{"compound": "Ba2Y2O5 (barium yttrium oxide)", "space_group": "C2/m", "system": "Fe_{i}", "method": "r²SCAN, against HSE06's band edges", "donor energy level below the bottom of the conduction band [eV]": 0.64, "deepest defect energy level (above the VBM or below the CBM, whichever is closer) [eV]": 1.73}
{"compound": "Cd31MoSe32 (cadmium molybdenum selenide)", "space_group": "Pm-3m", "method": "r²SCAN", "bulk modulus [GPa]": 67}
{"compound": "HgSb2O6", "space_group": "P-31m", "method": "r²SCAN", "total magnetic moment per atom [μB/atom]": 0.0}
{"compound": "Nb3Si (niobium silicide)", "space_group": "I-4", "system": "(0 0 1) surface", "method": "r²SCAN", "surface energy [J/m²]": 2.5}
{"compound": "Ru3Ge", "space_group": "P4/mmm", "method": "r²SCAN", "E_f [eV/atom]": 0.0}
{"compound": "BiCuMo2O8 (bismuth copper molybdenum oxide)", "space_group": "C2/m", "method": "r²SCAN+rVV10", "cell volume per atom [Å^3/atom]": 13}
{"compound": "MoS2 (molybdenum sulfide)", "space_group": "P63/mmc", "system": "(0001) surface", "method": "r²SCAN+rVV10", "electron affinity (semilocal DFT) [eV]": 4.49, "semi-local DFT ionization potential (IP) [eV]": 5.27, "experimental value": "MoS2 (2H monolayer, P63/mmc): ionisation energy = 6.02 eV (monolayer, UPS); MoS2 (P63/mmc): electron affinity = 4 eV"}
{"compound": "HgIn4Te3 (mercury indium telluride)", "space_group": "P2/c", "system": "V_{Te}⁰", "method": "r²SCAN+rVV10", "net moment change per monovacancy (ΔM_vac) [Bohr magnetons]": 0.00}